Compound; Space group; Method; Remark; Compression modulus [GPa]; measured
Hg3Te4Zn; Pmn21, No. 31; PET-MAD-S 1.6 (machine-learned potential); -; 41; -
GeMn3; R-3m, No. 166; PET-OMat-S (machine-learned potential); -; 163; GeMn3 (hexagonal kagome, antiferromagnetic, P63/mmc): bulk modulus = 65.9 GPa (single crystal, 300 K, resonant ultrasound spectroscopy)
Hf3C; P6322; r2SCAN; -; 150; -
BaHgKSb; F-43m, No. 216; PBEsol; -; 26; -
HfSi4Zr; P-1, No. 2; r2SCAN; -; 132; -
V2Ir3Zn; P4/mmm; PBEsol; -; 264; -
Ti3Co2; P4/mmm; PBEsol; -; 159; -
C2Hf2NZr; P-3m1, No. 164; PET-OMat-S (machine-learned potential); -; 236; -
ruthenium diboride; Pmmn, No. 59; PBEsol; -; 304; bulk modulus = 281 GPa (X-ray diffraction under pressure)
Cd5ZnS5Te; Cm; PBEsol; -; 58; -
Cr2In4SSe7; Cm, No. 8; PET-OMat-S (machine-learned potential); -; 47; -
B2 cobalt aluminide; Pm-3m, No. 221; r2SCAN; -; 200; bulk modulus = 162 GPa
K2NaNbSe4; I-42m, No. 121; PBEsol; -; 18; -
Pd8Al2Sb; C2/m; PBEsol; -; 166; -
Ca3Ga2O6; I4/mmm, No. 139; SevenNet-0 (machine-learned potential); -; 125; -
C5MoTi4; R-3m, No. 166; GFN1-xTB (tight binding); -; 235; -
Ga2GeRh2; P-3m1, No. 164; MACE-MPA-0 (machine-learned potential); -; 142; -
CuFe4NiPt3; Cm, No. 8; PET-OMat-S (machine-learned potential); -; 154; -
FeCuAl; P4/nmm; PET-OMat-S (machine-learned potential); -; 127; -
half-Heusler AsCoTi; F-43m, No. 216; SevenNet-l3i5+D3(BJ) (machine-learned potential); -; 137; -
Ti5In6; Immm; PBEsol; -; 97; -
MnPd5; C2/m, No. 12; PET-OMat-S (machine-learned potential); not the ground state; 120; -
MgO8Pt3; R-3m, No. 166; MACE-MPA-0+D3(BJ) (machine-learned potential); -; 86; -
Ba3FeNbO9Ta; P3m1, No. 156; SevenNet-l3i5 (machine-learned potential); -; 128; -
Au3PdSr4Zn4; Pm, No. 6; PBEsol; -; 58; -
AgIn3Sb2Te2; P-4m2; SevenNet-l3i5 (machine-learned potential); -; 37; -
Ag2BaIn4Pd; R-3m, No. 166; PET-MAD-S 1.6 (machine-learned potential); -; 53; -
MnIr2Ni6; P-1; PBEsol; not the ground state; 247; -
As2Ga5P2Sb; C2, No. 5; r2SCAN; -; 73; -
GaGe2Sb; I-42d, No. 122; PET-OMat-S (machine-learned potential); -; 45; -
Sr2Mg2Zn3AuGa4; Cm; MACE-MPA-0 (machine-learned potential); -; 49; -
LiRaAgAs2; I-4m2; PET-MAD-S 1.6 (machine-learned potential); -; 51; -